Simulation summary

1. Nb8Ni3Ru (C2/m): MACE-MPA-0 (machine-learned potential) average volume per atom 16 Å3/atom
2. monoclinic ordered Hf₀.₂₅Zr₀.₅Ti₀.₂₅Te₂ (P2/m, monoclinic), pressurized to 4 GPa: rVV10 average volume per atom 28 Å3/atom
3. Co3Ir3Al5Ge (Cmm2): DFT-r2SCAN average volume per atom 13 Å3/atom
4. tetragonal Mn₃Fe₃PtCo (P4mm, tetragonal): SevenNet-l3i5 (machine-learned potential) average volume per atom 12 Å3/atom
5. orthorhombic TiV₄Mo (Cmmm, orthorhombic): PET-OMat-S (machine-learned potential) average volume per atom 14 Å3/atom
6. monoclinic sulfur (S) (C2/c, monoclinic): PET-OMAD-S+D3(BJ) (machine-learned potential) (remark: doubtful: it relaxed to a cell whose proportions differ from the given one's by over 8%) average volume per atom 22 Å3/atom; vs experiment: S (Fddd): volume = 25.76 Å³/atom (298 K, diffraction)
7. trigonal Al₃B₃P₄As₂ (P3m1, trigonal): DFT (LDA) average volume per atom 16 Å3/atom
8. TaCoAgAl (F-43m): DFT-PBEsol average volume per atom 15 Å3/atom